Computed values

[DFT (PBE)] cubic Fe4LaP12 (Im-3, no. 204), uniaxial strain ε = -1.6% along [111]: volume = 14.1 Å³ per atom; vs experiment: unstrained Fe4LaP12 (Im-3): volume 14.13 Å³/atom (diffraction)
[GW (G0W0 from PBE)] cubic lanthanum aluminate (Pm-3m, no. 221): calculated band gap = 4.76 eV; vs experiment: LaAlO3 (perovskite): band gap 5.6 eV (d-state bandgap)
[PBEsol0] rhombohedral Al2AsP (R3m, no. 160) (remark: doubtful: it includes the strain energy of another functional's geometry): energy relative to the P3m1 order with 17% unlike pairs = 0.029 meV/atom
[PBE0] Na6LiAgS4 (C2/m): calculated band gap = 4.20 eV
[DFT (PBEsol)] cubic lanthanum sesquicarbide (La2C3) (I-43d, no. 220): formation energy = -0.19 eV per atom
[DFT (PBE)] Sm2CrGa8 (P4/mmm): volume = 19.6 Å³ per atom
[HSE06@PBE] triclinic BiPF10 (P-1, no. 2): calculated band gap = 3.92 eV
[DFT (PBEsol)] rhombohedral Cu3AuO2 (R-3m, no. 166), under an applied pressure of 2.5 GPa: volume = 13.5 Å³ per atom
[DFT (PBEsol)] rhombohedral Sn2GeSi2 (R3m, no. 160), (0001)-plane biaxial strain: +2%: lattice constant a = 4.277 Å, lattice constant c = 50.97 Å, density = 4.518 g/cm³, mean distance to the nearest neighbour = 2.552 Å, shortest distance from Ge to its first shell of neighbours = 2.396 Å, longest distance from Ge to its first shell of neighbours = 2.659 Å
[MS2] L1₁-ordered CuPt: formation energy = -0.15 eV per atom
[SevenNet-0 (machine-learned potential)] rhombohedral TiCrC2 (R-3m, no. 166): shear modulus (Hill average) = 103.8 GPa, Young's modulus (Hill average) = 275.8 GPa, elastic constant C11 = 368.3 GPa, elastic constant C12 = 170.4 GPa, elastic constant C13 = 230.8 GPa, elastic constant C33 = 462.6 GPa
[HSE06 hybrid DFT] trigonal Ti3Sr2BaO9 (P-3m1, no. 164), (11-20)-plane biaxial strain: +2%: calculated smallest direct gap = 3.347 eV